Task: estimate the r2SCAN+D3(BJ) result for niobium(II) oxide in Pm-3m, No. 221.
Answer: theoretical energy band gap 0.00 eV
Experiment gives it a band gap of 0 eV (a metal, no gap).

Q: What does DFT-HSE06 give for Ga2BiAsO8 in Cmmm, No. 65?
A: The theoretical energy band gap is 1.41 eV.

Q: What does HSE12s give for ScCu2In in Fm-3m (on the lattice of GdCu2In)?
A: The theoretical energy band gap is 0.00 eV.

Q: What does RS-DDH give for HfZr2SiO8 in P-42m?
A: The theoretical energy band gap is 5.98 eV.